* Cu5FBr4 (I4/mmm), at 3 GPa: PET-OMat-S (machine-learned potential) mean atomic volume 18.1 Å³ per atom
* CoNdB2 (Pmn21): PET-OMat-S (machine-learned potential) mean atomic volume 13.0 Å³ per atom
* hexagonal FeSe: PBE mean atomic volume 16.0 Å³ per atom; vs measured: volume 17.02 Å³/atom (diffraction)
* Ba2N (R-3m): LDA mean atomic volume 31.7 Å³ per atom; vs measured: volume 35.03 Å³/atom (293 K, diffraction)
* Nb2Se5 (I4/mmm): PBEsol mean atomic volume 38.9 Å³ per atom
* Mg2AgAu (Fm-3m): PBE mean atomic volume 18.1 Å³ per atom
* Zn2SeTe (P3m1): PBE mean atomic volume 26.6 Å³ per atom
* BiTiScLaO6 (Pm): RPBE mean atomic volume 15.1 Å³ per atom
* Sb4SeS (P-3m1): optB88-vdW mean atomic volume 28.8 Å³ per atom
* vacancy-ordered double perovskite SnCs2Cl6, +2.4% biaxial strain in the (001) plane: vdW-DF-cx mean atomic volume 31.8 Å³ per atom; vs measured: unstrained SnCs2Cl6 (Fm-3m): volume 30.97 Å³/atom (diffraction)
* Ti2GaSi (P63/mmc): PET-OMAD-S (machine-learned potential) mean atomic volume 16.5 Å³ per atom
* AlGa2As3 (Cm): PBEsol mean atomic volume 22.8 Å³ per atom
* Mo2Se3Te (P3m1), -0.5% biaxial strain in the (0001) plane: PBE+D3(BJ) mean atomic volume 20.6 Å³ per atom
* GeSb2Se4 (R-3m): r²SCAN mean atomic volume 24.3 Å³ per atom
* Mo2WC3 (P-6m2), at 9 GPa: PBE mean atomic volume 10.2 Å³ per atom
* Ta2NbTi2C5 (R3m), -1.5% biaxial strain in the (0001) plane: PET-MAD-S 1.6 (machine-learned potential) mean atomic volume 10.6 Å³ per atom
* AlBNAs (P3m1): rVV10 mean atomic volume 14.0 Å³ per atom
* MoZrO5 (I4mm), at 5 GPa: PBEsol mean atomic volume 18.5 Å³ per atom
* Ga2InP3 (R3): PBE mean atomic volume 22.6 Å³ per atom
* Zn7S5Se2 (I-4m2): PBEsol mean atomic volume 20.1 Å³ per atom
* BaSrTi2O6 (P4mm): PBEsol mean atomic volume 12.3 Å³ per atom
* BiAlCa2O6 (Fm-3m), at 6 GPa: PBEsol mean atomic volume 11.6 Å³ per atom
* Zr2HfO6 (C2), -1.2% uniaxial strain along [100]: PBE mean atomic volume 25.3 Å³ per atom
* Pb2Mo (P6222): PBEsol mean atomic volume 21.5 Å³ per atom